Task: estimate the PBEsol result for SnGe3 in P-3m1 (-1.6% biaxial strain in the (0001) plane).
Answer: cell volume per atom 25.1 Å^3/atom

Task: estimate the PBEsol result for TaSb2VO10 in Amm2.
Answer: cell volume per atom 15.9 Å^3/atom

Task: estimate the MACE-MPA-0 (machine-learned potential) result for rhombohedral ordered In1.5Al0.5O3 in R3, no. 146 (-2.4% isotropic strain within the (0001) plane).
Answer: cell volume per atom 11.6 Å^3/atom

Task: estimate the LDA result for CdO in F-43m.
Answer: cell volume per atom 15.8 Å^3/atom
In experiments on CdO (Fm-3m), the volume is 12.95 Å³/atom (diffraction).

Task: estimate the EAM (force field) result for orthorhombic Pd in Cmcm, no. 63.
Answer: cell volume per atom 15.2 Å^3/atom
Experimentally, Pd (Fm-3m) has a volume of 14.75 Å³/atom (diffraction).

Q: What does PBEsol give for orthorhombic NiGe in Pnma (+1% biaxial strain in the (001) plane)?
A: The cell volume per atom is 13.2 Å^3/atom.
Experiment gives unstrained NiGe (Pnma) a volume of 13.40 Å³/atom (diffraction).

Task: estimate the PET-OMat-S (machine-learned potential) result for cubic AlBi2O6Ru in Fm-3m, no. 225 (at 2 GPa).
Answer: cell volume per atom 11.6 Å^3/atom

Task: estimate the MACE-MPA-0+D3(BJ) (machine-learned potential) result for monoclinic Ge2O8TiZr in P2, no. 3 (+0.75% isotropic strain within the (001) plane).
Answer: cell volume per atom 11.9 Å^3/atom

Q: What does SevenNet-l3i5 (machine-learned potential) give for tetragonal La2O6RuV in P4/mmm, no. 123 (at 2.5 GPa)?
A: The cell volume per atom is 12.4 Å^3/atom.

Task: estimate the SevenNet-0 (machine-learned potential) result for GeSi2 in P-3m1 (+2% biaxial strain in the (0001) plane).
Answer: cell volume per atom 21.9 Å^3/atom

Task: estimate the r2SCAN result for rock-salt InN in Fm-3m.
Answer: cell volume per atom 12.6 Å^3/atom
As measured, InN (P63mc) has a volume of 15.39 Å³/atom (diffraction).

Q: What does PET-MAD-S 1.6 (machine-learned potential) give for body-centered tetragonal In (+1.2% isotropic strain within the (001) plane)?
A: The cell volume per atom is 26.2 Å^3/atom.
Experimentally, unstrained In (I4/mmm) has a volume of 26.14 Å³/atom (diffraction).

Task: estimate the GFN1-xTB (tight binding) result for monoclinic ordered Si0.375Ge0.625 in Cm, no. 8.
Answer: cell volume per atom 23.4 Å^3/atom

Q: What does PET-OMAD-S (machine-learned potential) give for rhombohedral LaRbS2 in R-3m, no. 166?
A: The cell volume per atom is 29.8 Å^3/atom.
In the lab, LaRbS2 (R-3m) shows a volume of 30.54 Å³/atom (293 K, diffraction).

Q: What does PBEsol give for rhombohedral CaCrLa2O6 in R-3, no. 148?
A: The cell volume per atom is 12.9 Å^3/atom.

Task: estimate the MACE-MPA-0 (machine-learned potential) result for Fe2NiPdB4 in Pm.
Answer: cell volume per atom 8.5 Å^3/atom

Q: What does PBEsol give for Sc2AlGaSiO8 in Cm (+1% biaxial strain in the (010) plane)?
A: The cell volume per atom is 10.5 Å^3/atom.

Task: estimate the PBEsol result for monoclinic HfO5W in Pm, no. 6 (-1% isotropic strain within the (001) plane).
Answer: cell volume per atom 13.4 Å^3/atom

Task: estimate the LDA result for cubic PtSiZr in F-43m, no. 216 (-1% isotropic strain within the (001) plane).
Answer: cell volume per atom 18.3 Å^3/atom
As measured, unstrained PtSiZr (Pnma) has a volume of 16.17 Å³/atom (295 K, diffraction).

Task: estimate the PBE result for TaVSe5 in Pm (remark: doubtful: it relaxed to a cell whose proportions differ from the given one's by over 8%).
Answer: cell volume per atom 31.1 Å^3/atom

Q: What does PBE+U give for rhombohedral CaCs4F12Mn3 in R-3m, no. 166?
A: The cell volume per atom is 19.0 Å^3/atom.

Q: What does PBEsol give for monoclinic O4RuV in P21/c, no. 14 (+2% isotropic strain within the (001) plane)?
A: The cell volume per atom is 9.3 Å^3/atom.

Q: What does LDA give for Janus SnSSe in P3m1 (-1.5% biaxial strain in the (0001) plane)?
A: The cell volume per atom is 22.7 Å^3/atom.

Task: estimate the PET-OMAD-S+D3(BJ) (machine-learned potential) result for monoclinic B5GaN4P2 in Cm, no. 8 (at 2 GPa).
Answer: cell volume per atom 11.3 Å^3/atom

Task: estimate the PBEsol result for B2 RhY in Pm-3m, no. 221 (at 4 GPa).
Answer: cell volume per atom 18.8 Å^3/atom
Experiment gives RhY (Pm-3m) at ambient pressure a volume of 19.77 Å³/atom (diffraction).

Task: estimate the MACE-MPA-0+D3(BJ) (machine-learned potential) result for hexagonal AlB5P6 in P-62m, no. 189 (remark: doubtful: it relaxed to a cell whose proportions differ from the given one's by over 8%).
Answer: cell volume per atom 17.1 Å^3/atom

Q: What does PBE give for Sr2PdO3 in Immm (-1.5% biaxial strain in the (100) plane)?
A: The cell volume per atom is 15.2 Å^3/atom.
Experimentally, unstrained Sr2PdO3 (Immm) has a volume of 15.05 Å³/atom (diffraction).

Q: What does PBE+D3(BJ) give for VPtS2Se2 in P-3m1 (+0.8% biaxial strain in the (0001) plane)?
A: The cell volume per atom is 18.8 Å^3/atom.

Q: What does r2SCAN give for orthorhombic AsCd in Pbca, no. 61?
A: The cell volume per atom is 24.0 Å^3/atom.

Q: What does SevenNet-l3i5+D3(BJ) (machine-learned potential) give for tetragonal Ba2O6SnZr in P4/mmm, no. 123 (uniaxial strain ∥ [100]: +1%)?
A: The cell volume per atom is 14.9 Å^3/atom.

Task: estimate the PET-OMat-S (machine-learned potential) result for FeCo2Si6 in P-3m1 (+2% uniaxial strain along [0001]).
Answer: cell volume per atom 13.0 Å^3/atom

Q: What does PBEsol give for rhombohedral CoNiPt2 in R3m, no. 160?
A: The cell volume per atom is 13.1 Å^3/atom.